DFT results

Calculations on Ni$_5$SiAs (P4/mmm, No. 123) (uniaxially strained by +1% along [001], zero transverse strain) with HSE03 yield an average DOS within approximately ±0.2 eV of the Fermi level of 0.432 states/eV per atom, an E(ε) − E(0) of 0.884 meV/atom and a σ$_{uniaxial}$ (tensile > 0) of 2.522 GPa. With r2SCAN, we obtain for Heusler NbCo$_2$Al (+1.6% (001) biaxial strain) an average DOS within approximately ±0.2 eV of the Fermi level of 0.214 states/eV per atom, a mean carrier speed at the Fermi energy of 4.476 10⁵ m/s, a spin polarization near the Fermi level of 99.94 %, a highest spin moment of any atom of 1.201 Bohr magnetons, an E(ε) − E(0) of 6.604 meV/atom and a mean in-plane stress (negative in compression) of 5.026 GPa. In the lab, unstrained NbCo2Al (Fm-3m) shows an ordered moment of 0.67 μB (for Co).